DFT results

BPO4 (I222) | PBE+D3(BJ) | electron effective mass: 0.59 m_0
YScN2 (C2/m), under uniaxial strain of +1.6% in the [100] direction, other dimensions fixed | GGA-PBEsol | energy difference ΔE with respect to the unstrained lattice: 3.550 meV per atom | uniaxial stress (tension positive): 5.758 GPa
CuBiO2 (Immm) | LAK | mh* (harmonic average over directions): 1.514 m_0
MoZr2TiSi8 (Amm2) | r²SCAN | formation enthalpy: -0.46 eV/atom
CdCuO2 (P3m1) | GGA-PBEsol | DOS within ~0.4 eV of EF: 0.433 states/eV per atom | spin polarization around the Fermi energy: -2.33 % | largest local spin magnetic moment μ_spin: 0.524 μ_B
cubic AlP | GFN1-xTB (tight binding) | K0: 71 GPa; vs experiment: bulk modulus = 95 GPa
ScGa3O6 (R3) | GFN1-xTB (tight binding) | Hill-averaged shear modulus GH: 44.20 GPa | E_Hill: 118.8 GPa | elastic stiffness constant C11: 223.8 GPa | elastic stiffness constant C12: 104.7 GPa | elastic stiffness constant C13: 70.00 GPa | elastic stiffness constant C33: 209.8 GPa
CdSiO3 (R32) | HSE06@PBE | calculated minimum direct energy gap: 3.900 eV; vs experiment: CdSiO3 (P21/c): band gap = 5.1 eV (powder, 10 K, synchrotron UV-VUV luminescence excitation edge)
FeCoB2 (Imma) | GGA-PBEsol | magnetic moment per atom: 0.32 Bohr magnetons per atom
FeB-type HfSi, uniaxial strain ε = -2% along [100] | r²SCAN | maximum first-shell bond length around hafnium: 2.842 angstrom | mean lateral strain ε_lat: 0.590 %
1T-WS2 | r²SCAN+rVV10 (remark: doubtful: it includes the strain energy of another functional's geometry) | formation enthalpy: -0.65 eV/atom; vs experiment: WS2 (P63/mmc): formation enthalpy = -62 kcal/mol (298 K)
Fe (I4/mmm), +2.4% biaxial strain in the (001) plane, other dimensions held | DFT-LDA | DOS within ~0.4 eV of EF: 1.551 states/eV per atom | largest local spin magnetic moment μ_spin: 1.350 μ_B; vs experiment: unstrained Fe (fcc, Fm-3m): ordered moment = 0.7 μB (for Fe, metastable fcc phase)
LuNi5 (P6/mmm), biaxially strained by +1.2% in the (11-20) plane | MACE-MPA-0 (machine-learned potential) | volume per atom: 13.5 A^3/atom; vs experiment: unstrained LuNi5 (P6/mmm): volume = 13.39 Å³/atom (diffraction)
GaPb3 (P63/mmc), +2% biaxial strain in the (0001) plane | GGA-PBE | strain perpendicular to the (0001) plane: -1.531 %
cubic perovskite RbZnF3 (Pm-3m), +2% biaxial strain in the (110) plane, other dimensions held | PET-OMAD-S (machine-learned potential) | energy difference ΔE with respect to the unstrained lattice: 5.855 meV per atom | average of the two in-plane principal stresses (tension taken as positive): 3.222 GPa
polar orthorhombic ZrO2, biaxially strained by -0.5% in the (001) plane | PBE0@PBE | calculated minimum direct energy gap: 6.767 eV; vs experiment: unstrained ZrO2 (monoclinic, P21/c): smallest direct gap = 5.3 eV (electron energy loss spectroscopy)